An iron substitutional on cobalt (Fe<sub>Co</sub>) in Co<sub>2</sub>Pd<sub>9</sub>Au (space group No. 123) (1 in 8) was studied in DFT (PBEsol), where its DOS within ~0.4 eV of E<sub>F</sub> equals 1.249 states/eV per atom, its spin polarization near the Fermi level equals -47.59 %, its net spin magnetisation per cell equals 28.76 μB and its largest single-site spin moment (m<sub>max</sub>) equals 3.290 μB. Within r2SCAN+SOC, a neutral niobium vacancy defect (Vac<sub>Nb</sub>) (site 1 of 2) in ZrNb<sub>2</sub>N<sub>3</sub> (space group No. 155) (48-atom cell) is found to have a DOS within ~0.4 eV of E<sub>F</sub> of 0.354 states/eV per atom. Within DFT (LDA), D03 Fe<sub>3</sub>Si is found to have a DOS within ~0.4 eV of E<sub>F</sub> of 1.038 states/eV per atom, a spin polarization near the Fermi level of 26.89 % and a largest single-site spin moment (m<sub>max</sub>) of 2.327 μB. Experimentally, it has an ordered moment of 2.2 μB (for Fe). Within DFT (PBEsol), a zinc substitutional on aluminum (Zn<sub>Al</sub>) in FeSi-type PdAl (1 in 16) is found to have a DOS within ~0.4 eV of E<sub>F</sub> of 0.302 states/eV per atom. Within hybrid DFT (HSE06), a neutral aluminum vacancy defect (Vac<sub>Al</sub>) (9-fold site) in CoAl<sub>5</sub> (space group No. 140) (24-atom cell) is found to have a DOS within ~0.4 eV of E<sub>F</sub> of 0.269 states/eV per atom. A molybdenum substitutional on iron (Mo<sub>Fe</sub>) in TaFePt<sub>2</sub> (space group No. 123) (1 in 8) was studied in DFT (r2SCAN), where its DOS within ~0.4 eV of E<sub>F</sub> equals 0.512 states/eV per atom, its spin polarization near the Fermi level equals -21.63 %, its net spin magnetisation per cell equals 10.56 μB and its largest single-site spin moment (m<sub>max</sub>) equals 2.247 μB. A silver substitutional on platinum (Ag<sub>Pt</sub>) in CaPtP (space group No. 187) (12.5% Ag) was studied in DFT (r2SCAN), where its DOS within ~0.4 eV of E<sub>F</sub> equals 0.360 states/eV per atom. Within DFT (PBEsol), an arsenic substitutional on silicon (As<sub>Si</sub>) (next to 3 Ni and 6 Ta) in TaNiSi (space group No. 189) (16.7% As) is found to have a DOS within ~0.4 eV of E<sub>F</sub> of 0.701 states/eV per atom. Within BEEF-vdW, Au substituting for Co (site 2 of 2) in Ru3Co2NiCu2 (space group C222) (1 in 8) is found to have a DOS within ~0.4 eV of E<sub>F</sub> of 1.298 states/eV per atom, a spin polarization near the Fermi level of -19.56 %, a net spin magnetisation per cell of 15.51 μB and a largest single-site spin moment (m<sub>max</sub>) of 1.425 μB. Within GAM, a selenium substitutional on carbon (Se<sub>C</sub>) in V<sub>4</sub>AlC<sub>2</sub> (space group No. 63) (1 in 12) is found to have a DOS within ~0.4 eV of E<sub>F</sub> of 0.711 states/eV per atom. Within hybrid DFT (HSE06), a zinc substitutional on magnesium (Zn<sub>Mg</sub>) in Mg<sub>2</sub>Rh<sub>5</sub>CoB<sub>2</sub> (space group No. 127) (1 in 8) is found to have a DOS within ~0.4 eV of E<sub>F</sub> of 0.231 states/eV per atom, a spin polarization near the Fermi level of 9.07 %, a net spin magnetisation per cell of 11.22 μB and a largest single-site spin moment (m<sub>max</sub>) of 2.492 μB. Within OFR2, Pb substituting for Al (next to 2 Al and 6 Au) in La2Au7Al3 (space group P2/m) (1 in 6) is found to have a DOS within ~0.4 eV of E<sub>F</sub> of 0.436 states/eV per atom.